Calculated properties

Task: estimate the PET-OMat-S (machine-learned potential) result for TaZrCN (11-20) [R3m] (6.4 Å slab).
Answer: surface energy 2.58 J/m2

Task: estimate the rev-vdW-DF2 result for TiAg2BaS4 (0 1 0) [I222] (3.5 Å slab) (remark: doubtful: it includes the strain energy of another functional's geometry).
Answer: surface energy 0.39 J/m2

Q: What does AM05 give for Sb substituting for Pb (site 3 of 3) in Pb6SeTe5 [P-3m1] (1 in 18) (remark: doubtful)?
A: The net spin moment of the cell is 0.000 μB and the largest spin moment on one atom is 0.000 μB.

Q: What does PBE give for MgO (1 1 0) [Fm-3m] (9.0 Å slab)?
A: The surface energy is 2.16 J/m2.
Measurements on MgO (Fm-3m) find a mean surface energy of 1 J/m² (298 K, in vacuum or inert gas).

Q: What does PBE give for the (110) surface of zinc-blende SiGe [F-43m] (9.9 Å film, hydrogen-capped)?
A: The distance between the film's outermost nuclei other than H is 7.866 Å and the shortest distance between two atoms other than H is 2.410 Å.

Q: What does PBEsol give for Zr on the Hf site (ZrHf) in HfCaAs2 [R-3m] (biaxial ε∥ = -0.5% in (0001) ({111} in cubic indices), 1/7 substitution)?
A: The substitution energy is -0.17 eV.

Task: estimate the RPBE result for ZnAu (10-10) [P63/mmc] (6.8 Å slab).
Answer: work function 3.94 eV

Q: What does AM05 give for MgCd2Zn3O6 [C2] (remark: doubtful: it includes the strain energy of another functional's geometry)?
A: The energy of mixing from CdZnO2 and MgZnO2 in the P-4m2 structure is 4.887 meV/atom.

Q: What does MEAM (force field) give for Cu3Ni2 (1 1 0) [I4/mmm] (3.5 Å slab)?
A: The surface energy is 1.53 J/m2.

Q: What does PBE0 give for ordered Ga0.5Al0.5N [P3m1]?
A: The calculated widest gap near the Fermi level is 4.631 eV and the calculated gap between filled and empty levels is 4.631 eV.

Task: estimate the PBEsol result for ordered Si1.5Sn0.5C [P321].
Answer: electron effective mass 0.39 m_e

Task: estimate the PET-OMat-S (machine-learned potential) result for Zn on the Li site (ZnLi) in SnPt2Li [P63/mmc] (on 1 of 8 sublattice sites).
Answer: substitution energy 0.52 eV

Task: estimate the r2SCAN+D3(BJ) result for tiemannite (HgSe).
Answer: volume 29.2 Å³/atom
Experimentally, it has a volume of 27.98 Å³/atom (diffraction).

Q: What does PBE give for HfSTe [P3m1]?
A: The density of states within about 0.4 eV of the Fermi level is 0.203 states/eV per atom.

Task: estimate the PBE+D3(BJ) result for a two-dimensional crystal of Sn2TiSe6 [C2/m] (2 monolayers).
Answer: cleavage energy 0.42 J/m2

Q: What does LDA+U give for Nb substituting for Ti in rutile TiO2 [P42/mnm] (1 in 8) (remark: doubtful: the moment doesn't fit the electron count, so bands are partly filled on this k-mesh)?
A: The net spin moment of the cell is 0.528 μB and the largest spin moment on one atom is 0.087 μB.

Task: estimate the WC result for Cu4NbTi (1 1 0) [Amm2] (3.8 Å slab).
Answer: work function 3.46 eV

Task: estimate the PBEsol result for a two-dimensional crystal of SnZrS4 [P2/m] (1-layer).
Answer: calculated band gap 0.19 eV

Task: estimate the rSCAN result for Au [Im-3m].
Answer: density of states within about 0.2 eV of the Fermi level 0.264 states/eV per atom and mean Fermi velocity 14.97 10⁵ m/s

Q: What does LDA give for a neutral Li interstitial (Li_i) in ordered Sc0.5In0.5N [R-3m] (+1.6% biaxial strain in the (0001) plane (cubic {111}), 28-atom supercell)?
A: The calculated widest gap near the Fermi level is 2.009 eV and the calculated gap between filled and empty levels is 0.000 eV.

Q: What does PBE give for MgHf2O5 [Cmcm]?
A: The lattice constant a is 3.970 Å, the lattice constant b is 10.35 Å, the lattice constant c is 10.47 Å, the density is 7.125 g/cm³, the mean distance to the nearest neighbour is 2.023 Å and the shortest distance between two atoms is 1.979 Å.

Task: estimate the LDA result for a neutral Te vacancy in Mn2SeTe [Cm] (32-atom cell, from the pure elements) (remark: doubtful: it includes the strain energy of another functional's geometry).
Answer: formation energy 3.33 eV

Q: What does PBE+D3(BJ) give for Cd on the In site (CdIn) in InS [P63/mmc] (on 1 of 16 sublattice sites) (remark: doubtful: the moment doesn't fit the electron count, so bands are partly filled on this k-mesh)?
A: The net spin moment of the cell is 0.555 μB and the largest spin moment on one atom is 0.029 μB.

Task: estimate the PBEsol result for Zr2HfS6 (11-20) [P-3m1] (7.0 Å slab).
Answer: surface energy 0.36 J/m2